Calculated properties

Ru2Cu2AsSb (P4mm, No. 99) by PET-OMat-S (machine-learned potential) -> mean atomic volume 16.4 Å³/atom
lithium calcium germanate (I-42m, No. 121), -1.5% biaxial strain parallel to (001), zero out-of-plane strain by GW (G0W0 from PBE) -> theoretical direct gap Eg,dir 6.923 eV
rhombohedral antimony (R-3m, No. 166), -1.5% (0001) biaxial strain by revPBE+D3(BJ) -> mean atomic volume 28.5 Å³/atom [lab value: unstrained Sb (R-3m): volume 30.21 Å³/atom (299 K, diffraction)]
gold (Fm-3m, No. 225) by DFT (PBEsol) -> bulk modulus K 177 GPa [lab value: bulk modulus 173.2 GPa (fcc, 293 K)]
Ga4Al4P5As3 (Cm, No. 8) by DFT (PBE) -> mean atomic volume 21.9 Å³/atom
GeSi2C3 (P3m1, No. 156), cell parameters taken from SnSi2C3 by vdW-DF-C09 -> theoretical bandgap energy 1.82 eV
yttrium magnesium zinc selenide Y4MgZnSe8 (F-43m, No. 216), 0.5 GPa by DFT (PBE) -> effective mass of electrons 0.22 m0
sodium oxide (Pn-3m, No. 224) by PET-MAD-S 1.6 (machine-learned potential) -> mean atomic volume 20.5 Å³/atom [lab value: Na2O (Fm-3m): volume 14.25 Å³/atom (diffraction)]
thorium silicide Th3Si2 (P4/mbm, No. 127) by SevenNet-l3i5 (machine-learned potential) -> mean atomic volume 25.6 Å³/atom [lab value: volume 25.50 Å³/atom (diffraction)]
CsCl-type RuTi by DFT (PBE) -> D(E) averaged from about 0.2 eV below to about 0.2 eV above EF 0.254 states/eV per atom, ⟨vF⟩ 7.060 10⁵ m/s, Drude plasma energy ħω_p averaged over directions 4.694 eV, ρ × λ (directional average) 15.67 10⁻¹⁶ Ω m²
Pt3CoGeSi3 (Pm, No. 6) by DFT (PBEsol) -> D(E) averaged from about 0.2 eV below to about 0.2 eV above EF 0.286 states/eV per atom
SnPbSSe (Pmm2, No. 25), -0.75% (001) biaxial strain by PET-OMat-S (machine-learned potential) -> frequency of the lowest Γ-point optical mode (negative values denote imaginary frequencies) 19.90 cm⁻¹
Hf-Mn-Sn compound HfMn6Sn6 (P6/mmm, No. 191), uniaxial strain ∥ [0001]: +0.75% by DFT (PBEsol) -> D(E) averaged from about 0.4 eV below to about 0.4 eV above EF 0.550 states/eV per atom, spin polarization near the Fermi level -2.62 %, maximum atom-resolved spin moment 2.269 μ_B, E_strain 0.616 meV per atom, tension-positive uniaxial stress 1.864 GPa [lab value: unstrained HfMn6Sn6 (P6/mmm): ordered moment 2.18 μB (powder, for Mn, 2 K, neutron diffraction)]
HfTi2ZrN4 (P2/m) by DFT (PBE) -> mean atomic volume 10.8 Å³/atom
Pt-Ni compound PtNi3 (Pmmm, No. 47), uniaxial strain ∥ [010]: +0.8% by DFT (PBEsol) -> theoretical bandgap energy 0.00 eV
Sb3B5N8 (P3m1, No. 156), cell parameters taken from Al3B5N8 by PBE+D3(BJ) -> D(E) averaged from about 0.4 eV below to about 0.4 eV above EF 0.114 states/eV per atom
strontium zirconium titanium oxide Sr3Zr2TiO9 (Cmmm, No. 65) by DFT (PBEsol) -> cell parameter a 5.727 Å, length of lattice vector b 17.28 Å, unit-cell parameter c 4.047 Å, calculated density 5.284 g/cc, average nearest-neighbour interatomic distance 2.118 Å, minimum distance from Ti to its nearest neighbors 1.935 Å
cubic zinc sulfide, +1.6% (001) biaxial strain by DFT (PBEsol) -> effective mass of electrons 0.17 m0 [lab value: unstrained ZnS (cubic, F-43m): electron mass 0.34 m_e]
rubidium tin oxide Rb2SnO2 (P2_12_12_1, No. 19), -1% (001) biaxial strain by PET-OMat-S+D3(BJ) (machine-learned potential) (remark: without LO-TO splitting) -> maximum zone-center phonon frequency (no LO-TO splitting) 577 cm⁻¹
hafnium zirconium niobium oxide HfZr2NbO8 (I-4, No. 82) by MACE-MPA-0 (machine-learned potential) (remark: without LO-TO splitting) -> maximum zone-center phonon frequency (no LO-TO splitting) 651 cm⁻¹
lead zirconium hafnium oxide Pb2ZrHfO6 (P4/mmm, No. 123) by WC (remark: doubtful) -> hole eff. mass (directional harmonic avg.) 1.671 m0
yttrium scandium aluminum nitride YScAlN3 (Imm2, No. 44), uniaxial strain ∥ [001]: +2.4% by DFT (PBEsol) -> hole eff. mass (directional harmonic avg.) 0.389 m0, E_strain 7.073 meV per atom, tension-positive uniaxial stress 8.224 GPa
B4PSb3 (Cm, No. 8) by DFT (PBEsol) -> heat of formation 0.27 eV atom⁻¹
Sn3S2Se (I4/mmm, No. 139) by DFT-LDA -> heat of formation -0.44 eV atom⁻¹